Simulation summary

[PBE] Cu2 Nb1 (P6₄22): volume = 14.3 Å³/atom
[PBE] Ge3Si (P-6m2), +2% uniaxial strain along [0001]: volume = 23.4 Å³/atom
[LDA] Cu1 Pd5 Sn6 (P3̄m1): volume = 19.0 Å³/atom
[HSE06@PBE] Hg1 Pb1 S2 (P3m1), on the lattice of PbCdS2: theoretical smallest direct gap = 1.682 eV
[PBE] Fe2 Mn1 Pd3 (P2/m), on the lattice of MnFe2Ni3: mean distance to the nearest neighbour = 2.506 Å, mean distance from the Pd site to its 12 nearest neighbours = 2.545 Å
[rev-vdW-DF2] MoSn2S3Se3 (P3m1), at 0.5 GPa (remark: doubtful): density of states within about 0.2 eV of the Fermi level = 0.206 states/eV per atom
[LDA] GaInSb2Te6, sheet (remark: doubtful): work function = 4.88 eV
[PBE] Pd3 Pt1 Si8 Ti4 (Pm), +2.4% shear strain between [010] and [001]: mean distance to the nearest neighbour = 2.486 Å, shortest distance from Pt to its first shell of neighbours = 2.439 Å, longest distance from Pt to its first shell of neighbours = 2.705 Å
[PBEsol] half-Heusler TiPdSn (F-43m) (remark: doubtful): static permittivity = 28.5
[PBEsol] TiSe₂ (titanium(IV) selenide) (P4₂/nmc), at 2 GPa: volume = 20.2 Å³/atom; vs lab value: TiSe2 (P-3m1) at ambient pressure: volume 21.80 Å³/atom (diffraction)
[LDA] Ge2Ga2Se5 (P-3m1): volume = 21.4 Å³/atom
[PET-OMat-S (machine-learned potential)] Pb1 S1 Se1 Sn1 (Pmm2), -1.5% biaxial strain in the (001) plane: lowest optical phonon at the zone centre (negative if imaginary) = 36.96 cm⁻¹
[PBE] CsCl-type MgPd: volume = 16.2 Å³/atom; vs lab value: volume 15.19 Å³/atom (diffraction)
[r²SCAN] Al1 Ga1 In3 N2 P3 (Cm): theoretical band gap = 0.00 eV
[PBEsol] BiSbTe3, sheet: lattice constant a = 4.290 Å, mean distance to the nearest neighbour = 3.039 Å, height between the outermost atoms = 7.431 Å
[PBE] Al1 N2 Sc1 (P4/mmm): theoretical band gap = 0.72 eV